Simulation summary

When Ga4B2N4AsP in Cm is calculated with RPA@r²SCAN, the formation enthalpy is -0.42 eV per atom.
When a (100)-oriented surface of MgPb6S7 in C2/m (12.9 Å film) is calculated with LAK, the electron affinity χ is 2.87 eV.
When SnSeO5 in C2/c is calculated with DFT-HSE06 (remark: doubtful), the m_h* (harmonic average over directions) is 3.248 m₀.
When Fe substituting for Mo (Fe_Mo) in Nb2MoRu in Fm-3m (1 in 8) is calculated with rMS-RPBEl (remark: doubtful: it includes the strain energy of another functional's geometry), the substitutional energy is 0.33 eV.
We ran WC on Sr substituting for Ca (Sr_Ca) in Ca2YCu4Ge4 in C2/m (1 in 6) and found that its near-Fermi-level density of states (DOS, window half-width ≈ 0.4 eV) is 0.424 states/eV per atom.
We ran DFT (LDA) on Cr2As in P4/nmm (remark: doubtful) and found that its magnetic moment is 0.21 μ_B/atom.
When NbSnS2Se2 in P-1 is calculated with r²SCAN+D3(BJ), the lattice parameter along the a axis is 3.590 Å, the unit-cell parameter b is 6.599 Å, the c-axis lattice parameter is 6.989 Å, the mass density is 5.099 g/cm3, the average nearest-neighbor distance ⟨d_NN⟩ is 2.558 Å and the average distance d_avg from Nb to the 6 nearest atoms is 2.532 Å.
We ran OFR2 on Hf3Ti3CoSb2 in P-62m and found that its near-Fermi-level density of states (DOS, window half-width ≈ 0.4 eV) is 0.820 states/eV per atom.
When Cs2PdTe2 in Immm is calculated with DFT-HSE06, the volume is 39.1 Å³/atom.
When W substituting for Sc in ScSi2 in C2/c (1 in 16) is calculated with MS-B86bl, the near-Fermi-level density of states (DOS, window half-width ≈ 0.4 eV) is 0.344 states/eV per atom.
In the lab, Ba5Ta4O15 (P-3m1) shows a band gap of 3.98 eV (powder, UV-vis diffuse reflectance). When Ba5Ta4O15 in P-3m1 is calculated with AM05, the theoretical largest energy gap near the Fermi level is 3.166 eV and the theoretical energy separation between the highest filled and lowest empty states is 3.166 eV.
When a (001)-oriented surface of Fe3Co2Pt4 in C2/m (15.0 Å film) is calculated with PET-OMat-S (machine-learned potential), the surface energy is 2.14 J/m^2.
When a neutral Ni vacancy (V_Ni) in CrNi2 in I4/mmm (27-atom cell, Ni-rich) is calculated with DFT-HSE06 (remark: doubtful: it includes the strain energy of another functional's geometry), the ΔE_f is 1.77 eV.
We ran DFT-PBEsol on a (001) film of NiAu2 (about 13 Å thick, with Cu for the outermost Au) and found that its magnetic moment is 0.08 μ_B/atom.
We ran AK13 on ScIn2CrO6 in R3 and found that its magnetic moment is 0.30 μ_B/atom.
When a (100)-oriented surface of WRuNi2 in I-4m2 (5.5 Å film) is calculated with DFT-PBEsol, the near-Fermi-level density of states (DOS, window half-width ≈ 0.2 eV) is 1.280 states/eV per atom.